Relaxed structures from a DFT study of interstitial Ti in Si2CN4 (Aea2)

They can include metastable forms and reference structures, such as a clean host or a free molecule. Learned potentials proposed many of the starting structures, and made any amorphous part.

A periodic cell (C12N48Si24Ti, charge +1, atomic moments summing to 0.8 μB), relaxed in r2SCAN with forces of up to 0.18 eV/Å left:
85
Lattice="10.9346 0 0 5.4673 -6.963 -7.2743 5.4673 6.963 -7.2743" pbc="T T T"
C 10.848 0.073 -14.38
C 16.43 -0.012 -14.289
N 19.032 -1.026 -11.964
N 13.937 -1.143 -11.885
C 13.515 -0.03 -11.932
C 19.757 0.04 -11.927
Ti 10.624 1.02 -11.901
N 12.971 1.084 -11.931
N 19.547 1.357 -11.891
N 10.22 -2.969 -11.381
Si 7.662 -4.099 -9.722
Si 13.095 -4.148 -9.726
Si 10.372 -2.78 -9.674
Si 15.844 -2.846 -9.722
N 10.981 1.217 -9.717
Si 16.937 2.774 -9.721
Si 11.418 2.895 -9.698
Si 14.179 4.111 -9.74
Si 8.689 4.226 -9.687
N 16.209 -1.223 -9.475
C 10.87 0.011 -9.483
C 16.407 -0.035 -9.479
N 16.587 1.156 -9.412
N 10.795 -1.161 -9.224
N 11.584 -3.791 -8.963
N 17.059 -3.812 -8.957
N 14.329 -3.201 -8.969
N 7.498 3.196 -8.965
N 12.94 3.175 -8.97
N 15.687 3.747 -8.994
N 8.848 -3.108 -8.946
N 10.21 3.817 -8.944
Si 11.462 -4.155 -7.276
Si 5.952 -4.063 -7.279
Si 8.722 -2.775 -7.264
Si 14.149 -2.775 -7.309
Si 7.626 2.853 -7.281
Si 13.137 2.856 -7.273
Si 10.395 4.153 -7.26
Si 15.82 4.174 -7.339
N 16.218 5.858 -7.279
N 13.709 -1.161 -7.089
C 13.652 0.044 -7.083
N 11.113 -5.779 -6.99
C 8.145 0.029 -6.993
N 7.928 1.216 -6.983
N 13.591 1.248 -7.029
N 10.797 5.758 -6.987
N 8.36 -1.158 -6.939
N 5.49 -5.689 -6.814
N 7.485 -3.767 -6.543
N 12.978 -3.774 -6.535
N 10.232 -3.19 -6.532
N 15.689 -3.053 -6.544
N 11.599 3.138 -6.54
N 6.124 3.301 -6.531
N 8.867 3.794 -6.534
N 14.321 3.889 -6.545
Si 7.598 -4.146 -4.883
Si 13.213 -4.135 -4.856
Si 10.412 -2.88 -4.853
Si 4.884 -2.637 -4.87
Si 11.482 2.777 -4.855
Si 5.924 2.96 -4.854
Si 8.742 4.122 -4.862
Si 14.114 4.346 -4.857
N 5.408 -1.068 -4.583
C 10.955 -0.061 -4.59
C 5.439 0.143 -4.618
N 11.189 1.125 -4.593
N 5.483 1.345 -4.589
N 10.721 -1.248 -4.526
N 11.641 -3.875 -4.133
N 6.051 -3.744 -4.14
N 8.878 -3.319 -4.121
N 3.368 -2.973 -4.115
N 12.975 3.238 -4.117
N 7.46 3.262 -4.112
N 10.223 3.712 -4.112
N 8.322 -1.22 -2.293
C 8.155 -0.024 -2.304
N 7.989 1.171 -2.273
N 2.617 1.251 -2.181
C 2.742 0.055 -2.132
N 2.869 -1.14 -2.003

A periodic cell (C12N48Si24Ti, charge -2), relaxed in r2SCAN with forces of up to 0.41 eV/Å left:
85
Lattice="10.9346 0 0 5.4673 -6.963 -7.2743 5.4673 6.963 -7.2743" pbc="T T T"
C 16.443 -0.009 -14.298
C 10.893 -0.074 -13.663
N 14.013 -1.119 -11.867
N 19.029 -1.059 -11.917
C 13.548 -0.006 -11.885
C 19.756 0.016 -11.895
N 19.488 1.317 -11.852
Ti 10.642 0.988 -11.829
N 13.187 1.159 -11.843
C 10.906 -0.139 -10.062
Si 7.684 -4.104 -9.685
Si 13.107 -4.129 -9.7
Si 15.88 -2.862 -9.669
Si 10.416 -2.701 -9.674
N 11.052 1.153 -9.743
Si 11.432 2.757 -9.695
Si 16.932 2.805 -9.677
Si 14.193 4.12 -9.695
Si 8.732 4.19 -9.675
N 16.266 -1.229 -9.418
C 16.434 -0.034 -9.443
N 16.59 1.164 -9.396
N 10.844 -1.145 -9.242
N 17.077 -3.852 -8.915
N 11.593 -3.811 -8.946
N 14.345 -3.184 -8.939
N 8.879 -3.122 -8.927
N 7.51 3.205 -8.939
N 12.956 3.172 -8.949
N 10.238 3.764 -8.936
N 15.702 3.777 -8.947
Si 11.476 -4.142 -7.264
Si 8.742 -2.777 -7.258
Si 14.186 -2.793 -7.268
Si 7.643 2.868 -7.253
Si 13.161 2.862 -7.258
Si 10.415 4.135 -7.268
Si 15.868 4.323 -7.279
N 16.24 5.94 -7.268
Si 5.968 -4.208 -7.211
N 11.122 -5.776 -6.955
N 13.788 -1.167 -7.021
C 8.188 0.036 -6.991
C 13.668 0.033 -7.046
N 7.988 1.227 -6.989
N 13.563 1.233 -7.001
N 10.814 5.76 -7.049
N 8.37 -1.155 -6.914
N 5.596 -5.727 -6.608
N 7.517 -3.756 -6.525
N 12.987 -3.776 -6.509
N 10.249 -3.19 -6.504
N 15.719 -3.086 -6.532
N 11.621 3.161 -6.51
N 6.142 3.278 -6.522
N 8.896 3.805 -6.507
N 14.34 3.871 -6.527
Si 7.629 -4.121 -4.863
Si 4.91 -2.691 -4.857
Si 13.227 -4.177 -4.826
Si 10.431 -2.872 -4.828
Si 11.493 2.807 -4.829
Si 5.947 2.96 -4.848
Si 8.75 4.17 -4.832
Si 14.142 4.332 -4.843
N 5.351 -1.085 -4.593
C 10.978 -0.043 -4.588
C 5.469 0.118 -4.621
N 11.174 1.149 -4.59
N 5.602 1.312 -4.587
N 10.783 -1.236 -4.531
N 11.651 -3.864 -4.097
N 6.104 -3.714 -4.119
N 8.901 -3.254 -4.091
N 3.384 -3.001 -4.1
N 12.981 3.228 -4.083
N 7.482 3.271 -4.088
N 10.237 3.73 -4.073
N 4.741 3.901 -4.091
N 8.303 -1.207 -2.272
C 8.18 -0.007 -2.271
N 2.65 1.233 -2.19
N 8.037 1.193 -2.25
C 2.786 0.037 -2.132
N 2.953 -1.154 -2.022

A periodic cell (C12N48Si24Ti, charge -4), relaxed in r2SCAN with forces of up to 0.22 eV/Å left:
85
Lattice="10.9346 0 0 5.4673 -6.963 -7.2743 5.4673 6.963 -7.2743" pbc="T T T"
C 11.038 -0.037 -14.29
C 16.374 0.043 -14.295
N 19.525 -1.153 -11.929
N 13.968 -1.103 -11.886
C 19.199 0.004 -11.945
C 13.748 0.084 -11.897
N 18.883 1.163 -11.915
N 13.531 1.27 -11.847
Si 13.216 -4.274 -9.774
Si 7.706 -4.33 -9.744
Si 10.433 -2.886 -9.694
Si 15.904 -2.882 -9.698
Si 16.967 2.786 -9.675
Si 11.438 2.868 -9.685
Si 8.553 4.236 -9.711
Si 14.212 4.259 -9.659
N 10.822 -1.217 -9.482
C 10.935 -0.01 -9.491
C 16.345 -0.036 -9.47
N 11.068 1.197 -9.476
N 16.473 1.162 -9.466
N 16.167 -1.228 -9.434
N 11.687 -3.844 -8.961
N 12.984 3.184 -8.957
N 10.198 3.862 -8.976
N 17.138 -3.79 -8.938
N 8.941 -3.306 -8.947
N 14.392 -3.282 -8.946
N 7.574 2.97 -8.898
N 15.742 3.755 -8.932
N 8.312 -1.055 -7.355
Si 6.065 -4.149 -7.273
Si 11.445 -4.096 -7.26
Si 14.218 -2.863 -7.294
Si 8.748 -2.69 -7.316
Si 13.139 2.832 -7.285
Si 15.939 4.106 -7.275
Si 10.393 4.181 -7.294
Si 7.774 2.625 -7.186
N 13.864 -1.209 -7.105
C 13.679 -0.015 -7.087
N 13.511 1.18 -7.051
N 5.716 -5.799 -6.979
N 11.038 -5.721 -6.971
N 5.423 5.728 -6.95
N 10.775 5.808 -6.978
N 12.985 -3.785 -6.519
N 7.546 -3.71 -6.506
N 15.727 -3.219 -6.525
N 10.277 -3.074 -6.506
N 6.188 3.08 -6.533
N 11.626 3.203 -6.536
N 8.883 3.844 -6.541
N 14.402 3.756 -6.529
C 8.576 -0.16 -6.426
N 8.336 1.176 -6.421
Si 14.252 4.143 -4.855
Si 8.772 4.197 -4.866
Si 13.119 -4.144 -4.835
Si 7.729 -4.038 -4.831
Si 4.92 -2.833 -4.845
Si 10.498 -2.632 -4.793
Si 6.051 2.812 -4.849
Si 11.536 2.781 -4.831
N 5.213 -1.174 -4.647
C 5.469 0.004 -4.599
Ti 9.474 0.413 -4.588
N 10.955 -1.078 -4.513
N 5.713 1.182 -4.51
N 11.313 1.176 -4.535
N 11.619 -3.813 -4.083
N 6.185 -3.731 -4.086
N 3.449 -3.266 -4.098
N 8.935 -3.087 -4.078
N 7.503 3.333 -4.099
N 13.003 3.309 -4.094
N 4.816 3.751 -4.106
N 10.272 3.785 -4.113
C 11.714 -0.043 -3.919
C 12.766 -0.121 -2.898
C 8.603 -0.175 -2.803
N 8.328 1.135 -2.816
N 2.248 -1.345 -2.457
N 2.432 1.013 -2.422
N 8.302 -1.126 -1.945

A periodic cell (C12N48Si24Ti, charge -4, atomic moments summing to 1.3 μB), relaxed in r2SCAN with forces of up to 0.24 eV/Å left:
85
Lattice="10.9346 0 0 5.4673 -6.963 -7.2743 5.4673 6.963 -7.2743" pbc="T T T"
C 11.041 -0.028 -14.285
C 16.376 0.04 -14.298
N 19.515 -1.159 -11.92
N 13.982 -1.098 -11.89
C 19.185 -0.003 -11.937
C 13.769 0.09 -11.901
N 18.864 1.155 -11.908
N 13.563 1.28 -11.851
Si 13.202 -4.272 -9.764
Si 7.716 -4.323 -9.749
Si 10.437 -2.887 -9.7
Si 15.909 -2.881 -9.7
Si 16.954 2.796 -9.679
Si 11.456 2.858 -9.691
Si 8.596 4.207 -9.711
Si 14.202 4.264 -9.651
N 10.822 -1.218 -9.504
C 10.936 -0.013 -9.508
C 16.357 -0.033 -9.466
N 11.076 1.193 -9.488
N 16.478 1.167 -9.467
N 16.181 -1.226 -9.425
N 10.218 3.844 -8.969
N 11.686 -3.827 -8.95
N 17.151 -3.791 -8.94
N 8.953 -3.321 -8.946
N 14.399 -3.287 -8.947
N 7.563 2.997 -8.916
N 12.992 3.166 -8.947
N 15.736 3.772 -8.931
N 8.299 -1.041 -7.447
Si 6.083 -4.144 -7.272
Si 11.437 -4.088 -7.255
Si 14.225 -2.874 -7.294
Si 8.748 -2.674 -7.328
Si 13.137 2.821 -7.271
Si 15.934 4.113 -7.271
Si 10.4 4.166 -7.284
Si 7.764 2.636 -7.209
N 13.862 -1.22 -7.091
C 13.679 -0.026 -7.071
N 5.737 -5.793 -6.975
N 11.026 -5.721 -6.972
N 13.505 1.168 -7.023
N 5.413 5.738 -6.954
N 10.789 5.801 -6.986
N 12.986 -3.792 -6.524
N 7.562 -3.697 -6.502
N 15.74 -3.221 -6.53
N 10.286 -3.034 -6.501
C 8.53 -0.161 -6.494
N 8.273 1.173 -6.497
N 6.19 3.095 -6.539
N 11.617 3.166 -6.521
N 8.883 3.837 -6.54
N 14.4 3.754 -6.529
Si 6.053 2.813 -4.857
Si 14.248 4.138 -4.856
Si 8.772 4.191 -4.863
Si 13.122 -4.152 -4.845
Si 7.752 -4.027 -4.828
Si 4.93 -2.843 -4.848
Si 10.504 -2.603 -4.779
Si 11.511 2.746 -4.805
N 5.205 -1.18 -4.646
C 5.464 -0.002 -4.611
Ti 9.31 0.449 -4.624
N 5.707 1.177 -4.54
N 10.93 -1.05 -4.385
N 11.233 1.169 -4.357
N 11.627 -3.795 -4.087
N 6.203 -3.728 -4.09
N 3.466 -3.299 -4.094
N 8.945 -3.056 -4.073
N 7.492 3.346 -4.091
N 12.999 3.29 -4.101
N 4.811 3.738 -4.11
N 10.273 3.782 -4.112
C 11.774 -0.047 -3.943
C 12.887 -0.125 -2.939
C 8.523 -0.182 -2.813
N 8.236 1.123 -2.768
N 2.356 -1.33 -2.496
N 2.493 1.011 -2.438
N 8.291 -1.128 -1.921

A periodic cell (C12N48Si24Ti, charge -2), relaxed in r2SCAN with forces of up to 0.34 eV/Å left:
85
Lattice="10.9346 0 0 5.4673 -6.963 -7.2743 5.4673 6.963 -7.2743" pbc="T T T"
C 11.674 -0.021 -14.354
C 15.69 0.141 -14.335
C 13.613 0.105 -12.4
N 13.749 -1.171 -12.123
C 19.146 0.039 -11.854
N 19.337 -1.152 -11.804
N 18.956 1.229 -11.819
N 13.512 1.148 -11.661
Si 7.645 -4.283 -9.705
Si 13.125 -4.129 -9.68
Si 10.371 -2.862 -9.674
Si 15.87 -2.833 -9.679
Si 11.473 2.787 -9.675
Si 16.906 2.819 -9.698
Si 8.701 4.173 -9.654
Si 14.206 4.162 -9.683
C 16.364 -0.001 -9.471
N 10.69 -1.213 -9.415
N 16.265 -1.202 -9.425
C 10.912 -0.026 -9.414
N 16.474 1.201 -9.449
N 11.114 1.162 -9.336
N 7.509 3.09 -8.956
N 10.242 3.759 -8.95
N 11.611 -3.795 -8.931
N 17.062 -3.832 -8.948
N 8.865 -3.278 -8.945
N 14.333 -3.144 -8.935
N 12.988 3.196 -8.928
N 15.73 3.821 -8.93
Si 5.949 -4.307 -7.271
Si 11.395 -4.234 -7.258
Si 8.671 -2.928 -7.272
Si 7.642 2.706 -7.278
Si 10.375 4.174 -7.285
Si 15.999 4.224 -7.252
Si 14.179 -2.819 -7.249
Si 13.181 2.89 -7.249
N 5.484 -5.918 -7.086
N 11.041 -5.845 -7.073
C 8.166 -0.098 -7.057
N 8.238 -1.297 -7.049
N 13.866 -1.152 -6.993
C 13.703 0.047 -6.998
N 8.099 1.108 -7.004
N 5.991 5.646 -7.029
N 10.353 5.818 -7.005
Ti 8.182 6.009 -6.976
N 13.545 1.249 -6.947
N 7.473 -3.886 -6.511
N 12.924 -3.765 -6.516
N 15.686 -3.25 -6.513
N 10.206 -3.178 -6.521
N 6.117 3.021 -6.524
N 11.647 3.276 -6.522
N 8.831 3.729 -6.542
N 14.406 3.905 -6.528
Si 10.354 -2.799 -4.853
Si 11.458 2.87 -4.855
Si 7.664 -4.242 -4.822
Si 13.107 -4.109 -4.84
Si 4.928 -2.863 -4.843
Si 5.99 2.774 -4.826
Si 8.692 4.181 -4.842
Si 14.204 4.178 -4.831
C 10.891 0.038 -4.668
N 11.031 1.236 -4.7
N 5.347 -1.231 -4.633
N 10.727 -1.158 -4.608
C 5.496 -0.038 -4.572
N 5.668 1.152 -4.462
N 6.131 -3.828 -4.076
N 11.59 -3.749 -4.093
N 8.849 -3.157 -4.089
N 3.388 -3.128 -4.081
N 7.496 3.189 -4.084
N 12.967 3.21 -4.099
N 4.774 3.762 -4.088
N 10.219 3.81 -4.095
N 2.507 1.048 -2.403
C 8.229 0.022 -2.167
N 8.091 1.217 -2.187
N 8.369 -1.175 -2.111
N 2.827 -1.252 -1.825
C 2.657 0.029 -1.648

A periodic cell (C12N48Si24Ti, charge +3, atomic moments summing to 0.9 μB), relaxed in r2SCAN with forces of up to 0.14 eV/Å left:
85
Lattice="10.9346 0 0 5.4673 -6.963 -7.2743 5.4673 6.963 -7.2743" pbc="T T T"
C 10.927 0.054 -14.371
C 16.136 0.058 -14.31
N 13.602 -1.291 -12.172
N 19.317 -1.131 -11.879
C 13.551 -0.071 -11.913
C 19.182 0.069 -11.873
N 13.452 1.105 -11.764
N 19.052 1.267 -11.821
Si 7.671 -4.14 -9.731
Si 10.423 -2.807 -9.665
Si 15.89 -2.812 -9.676
Si 11.472 2.816 -9.676
Si 16.939 2.786 -9.722
Si 8.733 4.109 -9.691
Si 14.215 4.143 -9.709
Si 13.159 -4.173 -9.641
C 16.418 -0.012 -9.462
N 16.314 -1.211 -9.42
C 10.884 0.017 -9.381
N 11.043 1.215 -9.37
N 16.509 1.189 -9.447
N 10.714 -1.178 -9.332
N 7.555 3.068 -8.963
N 15.746 3.788 -8.962
N 10.27 3.853 -8.951
N 11.635 -3.795 -8.93
N 17.102 -3.821 -8.944
N 8.915 -3.282 -8.936
N 14.368 -3.147 -8.942
N 12.999 3.184 -8.949
Si 5.972 -4.077 -7.259
Si 11.51 -4.131 -7.256
Si 8.73 -2.926 -7.265
Si 14.207 -2.733 -7.27
Si 7.685 2.64 -7.307
Si 13.163 2.884 -7.268
Si 10.403 4.204 -7.286
Si 15.895 4.151 -7.314
N 5.644 5.78 -7.099
N 11.166 -5.825 -7.002
N 5.44 -5.728 -7.032
N 8.26 -1.325 -6.995
N 13.838 -1.11 -7.021
C 8.124 -0.135 -6.992
C 13.647 0.08 -6.995
Ti 7.733 5.489 -6.993
N 10.09 5.913 -7.021
N 7.963 1.065 -6.916
N 13.446 1.269 -6.905
N 7.523 -3.941 -6.514
N 13.012 -3.745 -6.52
N 10.243 -3.239 -6.512
N 15.735 -3.087 -6.508
N 6.288 3.35 -6.513
N 11.667 3.38 -6.513
N 8.871 3.715 -6.534
N 14.414 3.861 -6.532
Si 10.412 -2.797 -4.853
Si 11.5 2.865 -4.868
Si 7.654 -4.159 -4.808
Si 13.164 -4.091 -4.844
Si 4.965 -2.745 -4.82
N 5.503 1.256 -4.807
Si 6.002 2.854 -4.832
Si 8.743 4.024 -4.79
Si 14.235 4.215 -4.84
C 10.909 0.044 -4.707
C 5.454 0.055 -4.678
N 11.086 1.242 -4.723
N 10.719 -1.147 -4.643
N 5.386 -1.138 -4.503
N 6.142 -3.794 -4.087
N 11.646 -3.744 -4.096
N 8.901 -3.215 -4.104
N 3.421 -3.069 -4.094
N 7.533 3.093 -4.062
N 13.012 3.215 -4.112
N 10.266 3.812 -4.089
N 4.82 3.858 -4.087
N 2.518 1.104 -2.325
C 2.625 -0.066 -2.161
N 8.425 -1.196 -2.133
C 8.245 -0.005 -2.136
N 8.077 1.187 -2.052
N 2.675 -1.278 -1.846

A periodic cell (C24N96Si48Ti, charge +2, atomic moments summing to 1.7 μB), relaxed in r2SCAN:
169
Lattice="0 -13.9259 0 0 0 -14.5487 10.9346 -6.963 -7.2743" pbc="T T T"
N 10.239 -17.15 -21.073
Si 7.653 -18.039 -19.408
Si 10.398 -16.773 -19.394
Si 8.757 -9.74 -19.397
N 10.826 -15.164 -19.151
C 8.223 -6.925 -19.167
N 8.027 -5.737 -19.154
N 8.437 -8.111 -19.127
N 8.878 -17.085 -18.652
N 7.53 -10.704 -18.66
N 10.269 -10.135 -18.66
Si 8.725 -16.722 -16.976
Si 7.699 -11.082 -16.99
Si 4.936 -9.789 -16.978
Si 10.419 -9.77 -16.978
Si 6.003 -4.157 -16.989
N 8.325 -15.104 -16.697
C 8.206 -13.904 -16.748
N 8.073 -12.706 -16.73
N 5.231 -8.157 -16.657
N 10.831 -8.155 -16.728
C 5.427 -6.968 -16.718
N 5.61 -5.774 -16.71
N 7.504 -17.699 -16.231
N 10.243 -17.075 -16.23
N 6.174 -10.74 -16.234
N 3.432 -10.234 -16.222
N 8.898 -10.104 -16.229
N 4.771 -3.178 -16.236
Si 7.666 -18.039 -14.555
Si 4.904 -16.751 -14.571
Si 10.402 -16.715 -14.553
Si 0.516 -11.128 -14.551
Si 6.054 -11.093 -14.564
Si 8.747 -9.74 -14.553
Si 2.179 -4.294 -14.565
Si 3.266 -9.882 -14.55
C 5.325 -13.903 -14.361
C 0.125 -0.081 -14.355
N 10.762 -15.093 -14.281
Ti 2.531 -15.023 -14.322
N 4.798 -15.025 -14.326
C 10.916 -13.898 -14.294
N 0.145 -12.812 -14.32
N 5.745 -12.79 -14.347
N 2.847 -8.268 -14.268
N 8.351 -8.12 -14.289
C 2.754 -7.07 -14.293
C 8.153 -6.932 -14.3
N 2.67 -5.863 -14.253
N 0.278 -1.313 -14.334
N 7.94 -5.745 -14.246
N 6.154 -17.599 -13.794
N 8.887 -17.087 -13.804
N 2.052 -10.875 -13.798
N 7.538 -10.728 -13.798
N 4.777 -10.229 -13.8
N 10.257 -10.096 -13.803
N 0.679 -3.925 -13.797
N 3.344 -3.19 -13.835
N 2.748 -15.158 -12.152
Si 8.731 -16.723 -12.127
Si 2.191 -11.11 -12.09
Si 7.693 -11.078 -12.115
Si 4.944 -9.782 -12.137
Si 10.418 -9.757 -12.125
Si 0.511 -4.207 -12.096
Si 5.997 -4.116 -12.127
Si 3.24 -2.902 -12.106
N 5.277 -8.135 -11.961
C 5.438 -6.939 -11.967
N 8.358 -15.097 -11.863
C 2.668 -13.947 -11.927
C 8.216 -13.899 -11.887
N 8.061 -12.704 -11.856
C 0.009 -7.004 -11.852
N 5.585 -5.74 -11.937
N 2.567 -12.768 -11.754
N 10.838 -8.15 -11.822
N 0.136 -5.807 -11.764
N 7.5 -17.684 -11.378
N 10.242 -17.101 -11.379
N 0.673 -10.791 -11.37
N 6.172 -10.715 -11.374
N 3.428 -10.157 -11.383
N 8.901 -10.098 -11.369
N 2.038 -3.832 -11.358
N 4.761 -3.15 -11.384
Si 7.655 -18.048 -9.701
Si 10.403 -16.769 -9.704
Si 4.925 -16.713 -9.695
Si 0.52 -11.105 -9.677
Si 6.021 -11.076 -9.696
Si 3.271 -9.778 -9.701
Si 8.76 -9.749 -9.691
Si 2.201 -4.161 -9.664
N 5.266 -15.08 -9.484
C 5.472 -13.891 -9.479
N 2.897 -8.155 -9.462
N 10.857 -15.174 -9.402
C 0.012 -13.918 -9.444
N 0.141 -12.721 -9.385
N 5.666 -12.704 -9.432
N 8.473 -8.116 -9.368
C 2.749 -6.961 -9.447
C 8.238 -6.934 -9.444
N 2.607 -5.765 -9.378
N 8.023 -5.748 -9.449
N 6.141 -17.678 -8.954
N 8.887 -17.094 -8.953
N 2.049 -10.742 -8.958
N 10.275 -10.167 -8.954
N 4.789 -10.12 -8.959
N 3.407 -3.145 -8.958
N 7.533 -10.704 -8.949
N 0.681 -3.793 -8.949
Si 8.731 -16.713 -7.282
Si 2.213 -11.085 -7.278
Si 7.698 -11.065 -7.277
Si 10.453 -9.861 -7.283
Si 4.95 -9.75 -7.284
Si 0.523 -4.129 -7.27
Si 5.986 -4.11 -7.274
Si 3.252 -2.786 -7.276
N 2.871 -15.095 -7.003
N 8.439 -15.071 -7.015
C 2.725 -13.899 -7.027
C 8.272 -13.875 -7.035
N 2.579 -12.704 -6.988
N 8.121 -12.678 -6.994
N 5.319 -8.125 -7.021
C 5.471 -6.929 -7.042
N 0.132 -5.74 -6.968
N 5.629 -5.734 -7.002
N 7.499 -17.655 -6.528
N 0.692 -10.72 -6.539
N 6.18 -10.71 -6.534
N 3.433 -10.111 -6.535
N 8.921 -10.059 -6.539
N 2.046 -3.774 -6.538
N 4.77 -3.137 -6.524
Si 0.524 -11.093 -4.873
Si 6.019 -11.078 -4.863
Si 3.277 -9.758 -4.862
Si 2.199 -4.144 -4.872
Si 4.925 -16.705 -4.848
C 0.03 -13.915 -4.612
C 5.472 -13.895 -4.6
N 0.175 -12.719 -4.596
N 5.661 -12.706 -4.591
N 2.901 -8.141 -4.572
C 2.755 -6.946 -4.609
N 2.616 -5.749 -4.576
N 5.273 -15.085 -4.531
N 6.136 -17.691 -4.107
N 2.046 -10.73 -4.119
N 4.787 -10.128 -4.105
N 0.684 -3.802 -4.114
N 3.394 -3.144 -4.107
Si 2.19 -11.111 -2.467
Si 0.517 -4.2 -2.457
Si 3.243 -2.891 -2.433
N 2.55 -12.802 -2.301
C 2.672 -13.986 -2.215
C 0.018 -7.011 -2.188
N 0.124 -5.81 -2.177
N 2.765 -15.196 -1.961
N 0.682 -10.816 -1.681
N 2.046 -3.884 -1.684

A periodic cell (C24N96Si48Ti), relaxed in r2SCAN:
169
Lattice="0 -13.9259 0 0 0 -14.5487 10.9346 -6.963 -7.2743" pbc="T T T"
N 10.858 -19.862 -21.705
N 10.258 -17.18 -21.086
Si 7.65 -18.031 -19.409
Si 10.433 -16.817 -19.417
Si 8.786 -9.721 -19.404
N 10.835 -15.191 -19.173
C 8.227 -6.915 -19.16
N 7.961 -5.741 -19.151
N 8.476 -8.094 -19.091
N 8.895 -17.101 -18.658
N 7.54 -10.675 -18.661
N 10.278 -10.157 -18.651
Si 8.738 -16.723 -16.989
Si 7.703 -11.067 -16.994
Si 4.927 -9.781 -16.959
Si 10.437 -9.772 -16.979
Si 5.997 -4.131 -16.979
C 8.218 -13.896 -16.77
N 8.077 -12.698 -16.758
N 8.349 -15.095 -16.72
N 10.848 -8.158 -16.729
C 5.426 -6.952 -16.717
N 5.62 -5.761 -16.721
N 5.22 -8.14 -16.649
N 7.504 -17.678 -16.227
N 10.249 -17.082 -16.237
N 6.182 -10.726 -16.232
N 3.428 -10.238 -16.219
N 8.91 -10.102 -16.226
N 4.765 -3.167 -16.221
Si 4.872 -16.742 -14.551
Si 10.401 -16.714 -14.565
Si 0.479 -11.305 -14.555
Si 6.046 -11.093 -14.56
Si 8.751 -9.729 -14.554
Si 7.653 -18.018 -14.549
Si 3.222 -9.932 -14.532
Si 2.178 -4.31 -14.549
N 5.78 -12.79 -14.351
N 10.753 -15.084 -14.303
N 4.816 -15.017 -14.306
C 0.643 -13.965 -14.327
C 5.345 -13.903 -14.344
C 10.922 -13.892 -14.293
N 2.817 -8.304 -14.262
N 8.385 -8.097 -14.305
C 2.742 -7.104 -14.305
C 8.164 -6.912 -14.307
N 2.684 -5.894 -14.292
N 0.43 -1.35 -14.271
N 7.929 -5.729 -14.247
Ti 2.451 -14.898 -14.114
N 6.145 -17.583 -13.79
N 8.888 -17.078 -13.802
N 2.036 -10.942 -13.811
N 7.533 -10.7 -13.795
N 4.768 -10.234 -13.801
N 10.257 -10.094 -13.794
N 0.661 -3.997 -13.797
N 3.333 -3.215 -13.825
C 2.599 -13.871 -12.349
Si 8.731 -16.709 -12.122
N 2.732 -15.165 -12.1
Si 2.219 -11.251 -12.101
Si 7.693 -11.05 -12.11
Si 4.919 -9.79 -12.137
Si 10.422 -9.748 -12.115
Si 0.516 -4.242 -12.095
Si 5.981 -4.103 -12.121
Si 3.2 -2.844 -12.097
N 5.276 -8.135 -11.976
C 5.443 -6.939 -11.976
N 8.371 -15.073 -11.882
C 8.227 -13.875 -11.896
N 8.081 -12.678 -11.861
N 5.605 -5.742 -11.941
N 10.851 -8.138 -11.836
C 0.012 -7.033 -11.838
N 0.125 -5.835 -11.708
N 2.62 -12.819 -11.617
N 7.492 -17.658 -11.376
N 10.241 -17.093 -11.376
N 0.689 -10.824 -11.37
N 6.173 -10.704 -11.371
N 3.41 -10.162 -11.399
N 8.905 -10.076 -11.361
N 2.041 -3.872 -11.356
N 4.743 -3.155 -11.382
Si 7.651 -18.028 -9.697
Si 10.422 -16.783 -9.687
Si 4.906 -16.695 -9.707
Si 0.535 -11.124 -9.688
Si 6.031 -11.068 -9.693
Si 3.268 -9.792 -9.727
Si 8.778 -9.725 -9.673
Si 2.206 -4.169 -9.667
N 5.238 -15.062 -9.479
C 5.47 -13.879 -9.477
N 2.908 -8.158 -9.481
N 7.968 -5.739 -9.473
N 10.863 -15.171 -9.411
C 0.025 -13.921 -9.427
N 5.723 -12.703 -9.411
N 8.471 -8.094 -9.378
C 2.753 -6.966 -9.439
C 8.229 -6.914 -9.444
N 0.122 -12.722 -9.318
N 2.607 -5.771 -9.33
N 8.89 -17.085 -8.953
N 4.788 -10.122 -8.959
N 6.141 -17.636 -8.95
N 2.048 -10.728 -8.947
N 7.542 -10.684 -8.945
N 10.286 -10.141 -8.937
N 0.687 -3.8 -8.935
N 3.404 -3.15 -8.945
Si 8.764 -16.719 -7.272
Si 2.215 -11.065 -7.275
Si 7.726 -11.04 -7.271
Si 10.52 -9.781 -7.254
Si 4.957 -9.73 -7.291
Si 0.531 -4.122 -7.256
Si 5.985 -4.074 -7.271
Si 3.25 -2.773 -7.272
C 5.461 -6.898 -7.059
N 2.859 -15.079 -7.014
N 8.469 -15.061 -7.025
C 2.722 -13.882 -7.031
C 8.288 -13.867 -7.036
N 2.586 -12.686 -6.974
N 8.115 -12.67 -6.992
N 5.309 -8.095 -7.047
N 5.608 -5.702 -7.013
N 0.151 -5.736 -6.942
N 7.495 -17.631 -6.524
N 0.694 -10.698 -6.534
N 6.197 -10.675 -6.533
N 3.444 -10.099 -6.532
N 8.947 -10.041 -6.538
N 2.047 -3.752 -6.514
N 4.765 -3.11 -6.508
Si 0.53 -11.074 -4.868
Si 6.03 -11.041 -4.863
Si 3.282 -9.745 -4.858
Si 4.918 -16.675 -4.831
Si 2.205 -4.115 -4.845
C 0.038 -13.902 -4.62
C 5.47 -13.862 -4.604
N 0.176 -12.706 -4.617
N 5.669 -12.674 -4.61
N 2.901 -8.12 -4.585
C 2.766 -6.923 -4.61
N 2.64 -5.724 -4.57
N 5.265 -15.05 -4.527
N 6.137 -17.655 -4.094
N 2.051 -10.714 -4.12
N 4.793 -10.103 -4.096
N 0.683 -3.793 -4.101
N 3.389 -3.101 -4.079
Si 2.185 -11.123 -2.462
Si 0.511 -4.186 -2.434
Si 3.226 -2.862 -2.393
N 2.596 -12.803 -2.348
C 2.68 -13.983 -2.184
C 0.008 -7.006 -2.197
N 0.091 -5.802 -2.199
N 2.779 -15.177 -1.875
N 0.685 -10.834 -1.688
N 2.047 -3.897 -1.676
